Simulation summary

Crystal  Symmetry  Case  Method  Remark  Result  measured
SrMgZn2F8  Cmmm  -  HSE06 hybrid DFT  -  unit cell dimension a 6.738 Å; unit-cell edge length b 7.072 Å; lattice constant c 6.664 Å; density 4.128 g/cm^3; mean NN distance 2.060 Å; mean F–neighbor distance (2 nearest neighbors) 2.055 Å  -
InGa2Al2As5  I-4m2  -3% uniaxial strain along [110]  HSE06 hybrid DFT  -  unit cell dimension a 4.034 Å; lattice constant c 29.19 Å; density 4.777 g/cm^3; mean NN distance 2.475 Å; shortest bond length from Ga to its first coordination sphere 2.458 Å; longest Ga bond length in the first coordination shell 2.469 Å  -
CuBOSe  Cc  under an applied pressure of 6 GPa  DFT (PBEsol)  -  unit cell dimension a 6.636 Å; unit-cell edge length b 8.237 Å; lattice constant c 4.224 Å; density 5.935 g/cm^3; mean NN distance 1.784 Å; shortest bond length from B to its first coordination sphere 1.407 Å  -
Rb2KAu3Bi2  R-3m  -  DFT (PBEsol)  -  unit cell dimension a 6.341 Å; lattice constant c 22.19 Å; density 7.859 g/cm^3; mean NN distance 3.096 Å; shortest bond length from K to its first coordination sphere 4.011 Å; longest K bond length in the first coordination shell 4.150 Å  -
ScPtBi  F-43m  -  r2SCAN meta-GGA  -  unit cell dimension a 6.493 Å; density 10.89 g/cm^3; mean NN distance 2.812 Å  -
Ba2MgF6  I4/mmm  -  r2SCAN meta-GGA  -  unit cell dimension a 4.033 Å; lattice constant c 16.39 Å; density 5.145 g/cm^3; mean NN distance 2.242 Å; shortest bond length from Ba to its first coordination sphere 2.593 Å; longest Ba bond length in the first coordination shell 3.186 Å  -
Ti2Al  P63/mmc  -  r2SCAN meta-GGA  -  unit cell dimension a 4.543 Å; lattice constant c 5.523 Å; density 4.128 g/cm^3; mean NN distance 2.669 Å  -
CoAg3C6P6  P-31m  -  r2SCAN meta-GGA  doubtful: two programs disagree under PBEsol  unit cell dimension a 7.266 Å  -
Zr2CoSi2  C2/m  uniaxially strained by -0.8% along [010]  r2SCAN meta-GGA  -  unit cell dimension a 9.949 Å; unit-cell edge length b 3.839 Å; lattice constant c 9.457 Å; density 6.235 g/cm^3; mean NN distance 2.461 Å; shortest bond length from Co to its first coordination sphere 2.249 Å  -
Cu2ZrTe3  C2/m  at 4 GPa  r2SCAN meta-GGA  -  unit cell dimension a 19.99 Å; unit-cell edge length b 3.999 Å; lattice constant c 7.147 Å; density 7.056 g/cm^3; mean NN distance 2.599 Å; shortest bond length from Zr to its first coordination sphere 2.755 Å  -
TaW3  Immm  -1% (001) biaxial strain  r2SCAN meta-GGA  -  unit cell dimension a 3.163 Å; unit-cell edge length b 4.471 Å; lattice constant c 9.131 Å; density 18.84 g/cm^3; mean NN distance 2.739 Å; shortest bond length from Ta to its first coordination sphere 2.738 Å  -
CsSnAlF6  P1  -  DFT (PBEsol)  -  unit cell dimension a 5.517 Å; unit-cell edge length b 5.574 Å; lattice constant c 5.850 Å; density 4.115 g/cm^3; mean NN distance 1.992 Å  -
Al2BAs3  P3m1  +1% (0001) biaxial strain  r2SCAN meta-GGA  -  unit cell dimension a 3.852 Å; lattice constant c 9.440 Å; density 3.964 g/cm^3; mean NN distance 2.279 Å; shortest bond length from As to its first coordination sphere 2.077 Å; longest As bond length in the first coordination shell 2.461 Å  -
Fe2CuAl3  P4/mmm  -  DFT (PBEsol)  -  unit cell dimension a 2.899 Å; lattice constant c 8.473 Å; density 5.973 g/cm^3; mean NN distance 2.454 Å; shortest bond length from Al to its first coordination sphere 2.417 Å; longest Al bond length in the first coordination shell 3.071 Å  -
SnSiO4  I-4  -  HSE06 hybrid DFT  -  unit cell dimension a 5.315 Å; lattice constant c 7.834 Å; density 3.164 g/cm^3; mean NN distance 1.672 Å; shortest bond length from O to its first coordination sphere 1.621 Å; longest O bond length in the first coordination shell 1.621 Å  -
InAl2P2Sb  I-4m2  at 4 GPa  r2SCAN meta-GGA  -  unit cell dimension a 4.060 Å; lattice constant c 17.28 Å; density 4.110 g/cm^3; mean NN distance 2.434 Å; shortest bond length from In to its first coordination sphere 2.519 Å; longest In bond length in the first coordination shell 2.519 Å  -
CdZn4S3Te2  Imm2  -  HSE06 hybrid DFT  -  unit cell dimension a 4.087 Å; unit-cell edge length b 4.121 Å; lattice constant c 28.99 Å; density 4.934 g/cm^3; mean NN distance 2.459 Å  -
ZrIn2Ga  I4/mmm  -  r2SCAN meta-GGA  -  unit cell dimension a 4.106 Å; lattice constant c 9.786 Å; density 7.861 g/cm^3; mean NN distance 2.904 Å; shortest bond length from Ga to its first coordination sphere 2.904 Å; longest Ga bond length in the first coordination shell 3.194 Å  -
Cd2Hg2ZnS5  Cm  -  r2SCAN meta-GGA  -  unit cell dimension a 13.58 Å; unit-cell edge length b 4.082 Å; lattice constant c 10.05 Å; density 5.814 g/cm^3; mean NN distance 2.464 Å; conventional unit-cell parameter β 119.2 °  -
LiScPb2O6  R3  uniaxially strained by +0.8% along [11-20]  r2SCAN meta-GGA  -  unit cell dimension a 5.461 Å; lattice constant c 14.55 Å; density 7.415 g/cm^3; mean NN distance 2.088 Å; shortest bond length from Li to its first coordination sphere 2.088 Å; longest Li bond length in the first coordination shell 2.377 Å  -
Ti4Ga2CN  P-3m1  -  r2SCAN meta-GGA  -  unit cell dimension a 3.039 Å; lattice constant c 13.26 Å; density 5.590 g/cm^3; mean NN distance 2.265 Å  -
Ca2SnO4 (calcium orthostannate)  Pbam  +1.5% (001) biaxial strain  HSE06 hybrid DFT  -  unit cell dimension a 5.823 Å; unit-cell edge length b 9.887 Å; lattice constant c 3.235 Å; density 4.687 g/cm^3; mean NN distance 2.161 Å; shortest bond length from Ca to its first coordination sphere 2.366 Å  Ca2SnO4 (Pbam): a = 5.754, b = 9.702, c = 3.266 Å (diffraction, on the paper's own axes)
Mg2C3 (magnesium sesquicarbide)  C2/m  -  DFT (PBEsol)  -  unit cell dimension a 4.798 Å; unit-cell edge length b 4.655 Å; lattice constant c 4.978 Å; density 2.607 g/cm^3; mean NN distance 1.690 Å; conventional unit-cell parameter β 104.0 °  a = 4.831, b = 4.7 Å (synchrotron powder X-ray diffraction, on the paper's own axes), density = 2.58 g/cm³ (β, monoclinic)
Ti3S3Se2Te  R3  uniaxially strained by +1.2% along [0001]  r2SCAN+D3(BJ)  -  unit cell dimension a 6.059 Å; lattice constant c 18.45 Å; density 4.462 g/cm^3; mean NN distance 2.475 Å; shortest bond length from Ti to its first coordination sphere 2.395 Å; longest Ti bond length in the first coordination shell 2.772 Å  -
NbSn3S8  P-3m1  under an applied pressure of 2 GPa  r2SCAN+D3(BJ)  -  unit cell dimension a 7.257 Å; lattice constant c 5.617 Å; density 4.573 g/cm^3; mean NN distance 2.511 Å; shortest bond length from S to its first coordination sphere 2.480 Å; longest S bond length in the first coordination shell 2.569 Å  -
stannite Cu2ZnSiTe4  I-42m  -  HSE06 hybrid DFT  -  unit cell dimension a 5.998 Å; lattice constant c 11.97 Å; density 5.637 g/cm^3; mean NN distance 2.570 Å; shortest bond length from Si to its first coordination sphere 2.543 Å; longest Si bond length in the first coordination shell 2.543 Å  a = 5.98, c = 11.78 Å (tetragonal), density = 5.77 g/cm³ (stannite, 300 K, X-ray)
HfMoCN  P31m  -  r2SCAN meta-GGA  -  unit cell dimension a 5.292 Å; lattice constant c 5.900 Å; density 10.46 g/cm^3; mean NN distance 2.087 Å  -
Ca3Zn2Ga  P4/mmm  -  DFT (PBEsol)  -  unit cell dimension a 3.619 Å; lattice constant c 10.80 Å; density 3.767 g/cm^3; mean NN distance 3.119 Å; mean Ca–neighbor distance (8 nearest neighbors) 3.128 Å  -
Co2AgAl  Fmmm  -  r2SCAN meta-GGA  -  unit cell dimension a 5.391 Å; unit-cell edge length b 5.383 Å; density 7.829 g/cm^3; mean NN distance 2.653 Å; mean Ag–neighbor distance (12 nearest neighbors) 2.667 Å  -
Rh2O3(II)-type indium(III) oxide  -  +3% (010) biaxial strain  HSE06 hybrid DFT  -  unit cell dimension a 8.207 Å; unit-cell edge length b 5.362 Å; lattice constant c 5.765 Å; density 7.269 g/cm^3; mean NN distance 2.137 Å; shortest bond length from O to its first coordination sphere 2.131 Å  In2O3 (Pbcn): a = 7.929, b = 5.482, c = 5.59 Å (powder, on the paper's own axes); unstrained In2O3 (cubic, Ia-3): density = 7.18 g/cm³ (298 K)
rutile HfO2  P42/mnm  -  r2SCAN meta-GGA  doubtful  unit cell dimension a 4.838 Å; density 9.274 g/cm^3  HfO2 (phase not stated): density = 10.2 g/cm³
Au3Sn6BiSb2  C2/m  uniaxially strained by -0.75% along [001]  r2SCAN meta-GGA  -  unit cell dimension a 7.392 Å; unit-cell edge length b 12.73 Å; lattice constant c 7.065 Å; density 9.331 g/cm^3; mean NN distance 2.883 Å; shortest bond length from Sn to its first coordination sphere 2.802 Å  -